Sr3MoN4 (Pbca): theory against experiment

Volume
- lab: 18.28 Å³/atom (diffraction)
- calculated, HSE06 hybrid DFT: 18.41 Å³/atom
- calculated, r2SCAN meta-GGA: 18.46 Å³/atom